DFT results

Ta2Nb5C7 [C2/m, No. 12], C2/m-ordered, unlike-pair fraction 33% by PW91 → near-Fermi-level density of states (DOS, window half-width ≈ 0.4 eV) 0.350 states/eV per atom
Sb2AlAs3 [P3m1, No. 156] by DFT (PBE) → density 4.223 g cm⁻³, mean nearest-neighbour distance 2.604 angstrom, a-axis lattice constant 3.991 angstrom, c 14.12 angstrom, mean bond length between the Sb site and its 4 nearest neighbours 3.033 angstrom
InGe [I-4m2] by DFT (PBEsol) → computed band-gap energy 0.00 eV
BaMgPt6O8 [Pm-3, No. 200] by DFT (PBE) → ΔHf -0.92 eV atom⁻¹
Al2O3 [R3m] by r2SCAN meta-GGA → volume 9.0 Å3/atom; vs measured: Al2O3 (R-3c): volume 8.49 Å³/atom (diffraction)
GaAlB2N4 [P3m1, No. 156], -4.5% (0001) biaxial strain by DFT (PBEsol) → a-axis lattice constant 2.727 angstrom, c 19.20 angstrom, density 4.684 g cm⁻³, mean nearest-neighbour distance 1.655 angstrom, shortest Al–neighbor distance in the first coordination shell 1.765 angstrom, maximum distance from Al to its first-shell neighbors 1.889 angstrom
wurtzite HgS, -2.4% strain applied along the [11-20] axis by BLYP → total energy per atom referenced to zero strain 1.948 meV/atom, uniaxial stress (tension positive) -0.898 GPa
LaLuTaNbO8 [P2], +1% biaxial strain in the (010) plane by DFT (PBEsol) → electron effective mass 2.33 m0
TaMoS4, freestanding sheet, under an in-plane biaxial strain of +4.5% by PET-OMat-S (machine-learned potential) → total energy per atom referenced to zero strain 52.99 meV/atom, mean normal membrane stress (tension positive) 5.825 N/m
Mg10TlAs [Amm2, No. 38] by SevenNet-l3i5 (machine-learned potential) (remark: doubtful: it relaxed to a cell whose proportions differ from the given one's by over 8%) → volume 22.6 Å3/atom
delafossite ScCuO2 [R-3m] by DFT (PBEsol) → total (electronic + ionic) dielectric constant 13.5
rhombohedral Al4C3, +1.5% (0001) biaxial strain by DFT (PBEsol) → perpendicular strain ε⊥ along the (0001) normal -0.433 %